{"formula": "ilmenite-type NaNbO3", "sg": "R-3", "xc": "HSEsol", "calculated minimum vertical band gap [eV]": 5.580, "experiment": "NaNbO3 (Pbcm): smallest direct gap = 4.45 eV (295 K, spectroscopic ellipsometry)"}
{"formula": "ferroelectric lithium niobate", "sg": "#161", "xc": "PBE0@PBE", "calculated VBM–CBM gap [eV]": 6.15, "experiment": "band gap = 4.09 eV (UV absorption edge)"}